DFT results

tetragonal V2MnFe (space group P4/mmm, #123) by DFT-PBEsol -> density of states within about 0.2 eV of the Fermi level 0.953 states/eV per atom, mean Fermi velocity 2.534 10⁵ m/s, spin polarisation near the Fermi level 42.04 %, largest spin moment on one atom 0.681 μB
copper (Cu) by DFT-PBEsol -> density of states within about 0.2 eV of the Fermi level 0.296 states/eV per atom, mean Fermi velocity 10.99 10⁵ m/s
monoclinic HfZrCN (space group P2/m, #10) by DFT-PBEsol -> density of states within about 0.2 eV of the Fermi level 0.253 states/eV per atom
La2MnCoSi2 (space group P-4m2) by DFT-PBEsol -> density of states within about 0.2 eV of the Fermi level 0.911 states/eV per atom
Ti (space group Fm-3m) by DFT-r2SCAN -> density of states within about 0.2 eV of the Fermi level 1.513 states/eV per atom, mean Fermi velocity 3.664 10⁵ m/s
orthorhombic TiTaC2 (space group Pmmn, #59), sheared by +1.5% between the [001] and [100] axes by DFT-r2SCAN -> density of states within about 0.2 eV of the Fermi level 0.285 states/eV per atom, energy relative to the unstrained cell 1.899 meV/atom, shear stress 3.764 GPa
rhombohedral Hf2Ti2C3N (space group R3m, #160), under 3 GPa by DFT-PBE -> density of states within about 0.2 eV of the Fermi level 0.184 states/eV per atom
CdTe (space group P63/mmc) by DFT-PBEsol -> density of states within about 0.2 eV of the Fermi level 0.219 states/eV per atom, mean Fermi velocity 4.812 10⁵ m/s
NiSb (space group P63/mmc), on the lattice of PdSb by DFT-PBEsol -> density of states within about 0.2 eV of the Fermi level 0.652 states/eV per atom, mean Fermi velocity 5.499 10⁵ m/s, largest spin moment on one atom 0.000 μB
orthorhombic ScRe2SiC (space group Cmcm, #63) by DFT-PBEsol -> density of states within about 0.2 eV of the Fermi level 0.449 states/eV per atom
hexagonal TaMoSe4 (space group P-6m2, #187), (0001) biaxial strain, ε = +3% by revPBE -> density of states within about 0.2 eV of the Fermi level 0.429 states/eV per atom
cubic Sr2MgIrO6 (space group Fm-3m, #225), (111) biaxial strain, ε = -1% by DFT-PBE -> density of states within about 0.2 eV of the Fermi level 0.675 states/eV per atom, energy relative to the unstrained cell 2.114 meV/atom, mean in-plane stress, positive in tension -2.543 GPa
cubic RuSi2 (space group Fm-3m, #225), cell parameters taken from CoSi2 by DFT (LDA) -> density of states within about 0.2 eV of the Fermi level 0.571 states/eV per atom, mean Fermi velocity 6.734 10⁵ m/s
monoclinic Sn2Si3C4Ge (space group Cm, #8), (001) biaxial strain, ε = +1% by DFT-PBEsol (remark: doubtful: the k-mesh, or the interpolation on it, may be too coarse) -> density of states within about 0.2 eV of the Fermi level 0.111 states/eV per atom
Hf3VC4 (space group Pm-3m) by rev-vdW-DF2 -> density of states within about 0.2 eV of the Fermi level 0.339 states/eV per atom
Al2SbCl (space group R-3m), on the lattice of In2SbCl by DFT-PBEsol -> density of states within about 0.2 eV of the Fermi level 0.431 states/eV per atom, mean Fermi velocity 5.015 10⁵ m/s
rock salt zirconium nitride by DFT-r2SCAN -> density of states within about 0.2 eV of the Fermi level 0.324 states/eV per atom, mean Fermi velocity 10.46 10⁵ m/s, shear modulus (Hill average) 159.7 GPa, Young's modulus (Hill average) 398.7 GPa, elastic constant C11 560.0 GPa, elastic constant C12 116.2 GPa; vs measured: shear modulus = 153 GPa (rock salt, average shear modulus), Young's modulus = 510 GPa (fcc), C11 = 471 GPa (295 K, neutron scattering), C12 = 88 GPa (rock salt)
monoclinic ZrZn3 (space group C2/m, #12), cell parameters taken from ZrAl3 by DFT-PBE -> density of states within about 0.2 eV of the Fermi level 0.740 states/eV per atom
diamond-cubic Ge (space group Fd-3m) by DFT (LDA) -> density of states within about 0.2 eV of the Fermi level 0.016 states/eV per atom, shear modulus (Hill average) 50.48 GPa, Young's modulus (Hill average) 122.6 GPa, elastic constant C11 121.1 GPa, elastic constant C12 46.89 GPa, elastic constant C44 62.06 GPa; vs measured: shear modulus = 54.6 GPa, Young's modulus = 128 GPa, C11 = 126 GPa (cubic, single crystal), C12 = 48.3 GPa (single crystal, 298 K), C44 = 66.66 GPa (single crystal, 298 K)
hexagonal tin antimonide (SnSb) (space group P6/mmm, #191), under 3 GPa by DFT-r2SCAN -> density of states within about 0.2 eV of the Fermi level 0.470 states/eV per atom, mean Fermi velocity 14.37 10⁵ m/s
tetragonal TiMoAl6 (space group P4/mmm, #123), (001) biaxial strain, ε = -2.4% by DFT-PBEsol -> density of states within about 0.2 eV of the Fermi level 0.311 states/eV per atom, energy relative to the unstrained cell 18.45 meV/atom, mean in-plane stress, positive in tension -8.395 GPa
BaAu3Ga4 (space group P4/mmm) by DFT-PBE -> density of states within about 0.2 eV of the Fermi level 0.426 states/eV per atom
FeCoB (space group Ima2), +1.5% biaxial strain in the (001) plane, other dimensions held by DFT-PBEsol -> density of states within about 0.2 eV of the Fermi level 0.707 states/eV per atom, spin polarisation near the Fermi level -23.58 %, largest spin moment on one atom 1.979 μB, energy relative to the unstrained cell 7.160 meV/atom, mean in-plane stress, positive in tension 8.742 GPa
monoclinic tetratantalum hafnium pentacarbide (HfTa4C5) (space group C2/m, #12) by LAK -> density of states within about 0.2 eV of the Fermi level 0.252 states/eV per atom